First-principles data

Within PET-OMAD-S (machine-learned potential), NbWMo2 (space group P4/mmm) (remark: without LO-TO splitting) is found to have a highest optical phonon frequency at Γ of 267 cm-1.
MgTlO6I (space group P312) (P = 8 GPa) was studied in M08-SO, where its calculated band gap equals 5.37 eV.
NbAgCo3Ni (space group R3m) was studied in LDA (remark: doubtful), where its E_mix (ref. NbAgCo4 and NbAgNi4, both F-43m) equals 6.126 meV per atom.
CoMnO3 (space group R-3) was studied in PBEsol, where its magnetic moment equals 0.00 μ_B/atom. Experimentally, CoMnO3 (R-3) has a saturation moment per atom of 0.144 μB (ilmenite, extrapolated to 0 K and infinite field).
Within r2SCAN, W2Co (space group I4/mcm) is found to have an a of 5.938 Å, a lattice parameter c of 4.743 Å, a calculated density of 16.94 g cm⁻³ and a mean NN distance of 2.476 Å.
Within r²SCAN+SOC, Sc2AsTe (space group R3m) is found to have a heat of formation of -1.48 eV per atom.
Within PET-OMat-S (machine-learned potential), CoB (space group Cmcm) is found to have a volume of 7.8 Å^3/atom. When CoB (Pnma) is measured, the volume is 7.86 Å³/atom (diffraction).
Sr4MgAg (space group P4/mmm) was studied in LDA, where its near-Fermi-level density of states (DOS, window half-width ≈ 0.2 eV) equals 0.898 states/eV per atom.
Ru2Ge (space group P-62m) was studied in LDA, where its near-Fermi-level density of states (DOS, window half-width ≈ 0.2 eV) equals 0.911 states/eV per atom.
Within MACE-MPA-0 (machine-learned potential), MgAu2SiSSe3 (space group Cm) is found to have a volume of 24.8 Å^3/atom.
Within HSE06, MgCN2 (space group R-3m) is found to have a volume of 10.9 Å^3/atom.
Within r²SCAN+rVV10, LaLuNb2O8 (space group Cm) ((001) in-plane biaxial strain of -2%) is found to have a calculated band gap of 3.50 eV.
PtSi (space group Pm-3m) was studied in GW (G₀W₀@PBE), where its near-Fermi-level density of states (DOS, window half-width ≈ 0.2 eV) equals 0.319 states/eV per atom and its ⟨vF⟩ equals 10.20 10⁵ m/s.
Within PBEsol, Ti3Co2Cu (space group P4/mmm) ((001) in-plane biaxial strain of -3%) (remark: without LO-TO splitting) is found to have a highest optical phonon frequency at Γ of 295 cm-1.
Within BEEF-vdW, ordered GaP0.5Sb0.5 (space group C2/m) is found to have a near-Fermi-level density of states (DOS, window half-width ≈ 0.2 eV) of 0.460 states/eV per atom and a ⟨vF⟩ of 8.399 10⁵ m/s.
Ti6Ga2O (space group P-3m1) was studied in HSE06, where its calculated band gap equals 0.00 eV.